First-principles data

monoclinic AlCuSTe (Cc), biaxially strained by +1% in the (001) plane | CAM-B3LYP+SOC | computed E<sub>g</sub>^dir 5.097 eV
tetragonal GaCuCl<sub>4</sub> (I-4), biaxially strained by +2% in the (001) plane | HSE06 | computed E<sub>g</sub>^dir 3.916 eV
monoclinic CsHF (C2/m) | HSE06 | computed E<sub>g</sub>^dir 7.405 eV
orthorhombic AlBN<sub>2</sub> (Pmn2<sub>1</sub>), biaxially strained by +1% in the (100) plane | HSE06 | computed E<sub>g</sub>^dir 6.074 eV
hexagonal lanthanum oxide (P-3m1), +0.75% uniaxial strain parallel to [1-100] | GGA-PBEsol | computed E<sub>g</sub>^dir 3.862 eV [lab value: La2O3 (C-form, Ia-3): optical gap 5.6 eV (film, onset of strong absorption, UV absorption edge)]
monoclinic CdSnS<sub>2</sub> (C2) | TM (remark: doubtful: it relaxed to a cell whose proportions differ from the given one's by over 8%) | computed E<sub>g</sub>^dir 0.718 eV
trigonal AlGa<sub>4</sub>ScN<sub>6</sub> (P3m1) | HSE06 | computed E<sub>g</sub>^dir 3.520 eV
trigonal AgAlS<sub>2</sub> (silver aluminum sulfide) (P3m1), -2.4% (11-20) biaxial strain, out-of-plane dimension fixed | GLLB-SC | computed E<sub>g</sub>^dir 3.525 eV [lab value: AgAlS2 (I-42d): band gap 3.19 eV (the energy of the direct band-edge exciton, at 300 K, by thermoreflectance spectroscopy, on a single crystal)]
orthorhombic CdAuCsSe<sub>2</sub> (Cmme) | PBEsol+D3 | computed E<sub>g</sub>^dir 1.835 eV
monoclinic AlIn<sub>4</sub>Sb<sub>3</sub>P<sub>2</sub> (Cm) | HSE06 | computed E<sub>g</sub>^dir 0.731 eV
hexagonal AlBaBO<sub>3</sub>F<sub>2</sub> (P6<sub>3</sub>/m) | HSE03 | computed E<sub>g</sub>^dir 8.235 eV [lab value: AlBaBO3F2 (P-62c): optical gap 7.52 eV (UV absorption edge)]
orthorhombic Al<sub>3</sub>NPAs (Imm2), P = 10 GPa | GGA-PBEsol | computed E<sub>g</sub>^dir 0.739 eV